[LAK] MgTaPtAu (I-4m2, #119): density of states within about 0.4 eV of the Fermi level = 0.539 states/eV per atom
[SOGGA11] C4H5N3Se (P-1, #2): calculated band gap = 3.56 eV
[PET-OMat-S+D3(BJ) (machine-learned potential)] MgIn2S4 (R-3m): volume = 23.6 Å³/atom [lab value: MgIn2S4 (Fd-3m): volume 21.80 Å³/atom (diffraction)]
[DFT-r2SCAN] Cu2HgTiSe2Te2 (C2) (remark: doubtful: the gap is so narrow that the bands may be inverted): electron effective mass = 0.69 m_e
[PBEsol+DMFT] SrNiSO6 (P312, #149): calculated band gap = 1.67 eV
[r2SCAN-L] AgAuS2 (C2/m, #12), +2.25% biaxial strain in the (010) plane: reflectance at 589 nm = 42.31 %, refractive index at 589 nm = 2.835, extinction coefficient at 589 nm = 2.225, refractive index at 193 nm = 1.636, extinction coefficient at 193 nm = 1.951
[EAM (force field)] Co3Ag2Cu2 (I4mm, #107): bulk modulus = 133 GPa
[DFT-PBEsol] CrWN2 (R3m, #160), spins 120° spiral: density of states within about 0.4 eV of the Fermi level = 0.491 states/eV per atom, largest spin moment on one atom = 2.183 μB
[DFT-HSE06] Y3Cu4Ge4 (Immm), +3% uniaxial strain along [001], other dimensions held: calculated band gap = 0.00 eV
[Stillinger-Weber (force field)] Cd3ZnSTe3 (R3m, #160): bulk modulus = 49 GPa
[GLLB-SC] NaNbO3 (P4mm, #99), +5.4% shear strain between [001] and [110]: electron effective mass = 0.63 m_e
[TM] ZrTa4Mo (Amm2, #38): density of states within about 0.2 eV of the Fermi level = 1.337 states/eV per atom
[WC] HfZrMo4O16 (C2, #5), +1% biaxial strain in the (001) plane: calculated smallest direct gap = 2.945 eV
[DFT-r2SCAN] Ba4SbBr5 (C2/m, #12): volume = 40.8 Å³/atom
[r2SCAN+D3(BJ)] C16H30Si2 (P-1, #2), at 2 GPa: lowest optical phonon at the zone centre (negative if imaginary) = 70.43 cm⁻¹
[DFT-PBEsol] VCoGe2 (P4/nmm, #129) (remark: without LO-TO splitting): highest zone-center phonon = 324 cm-1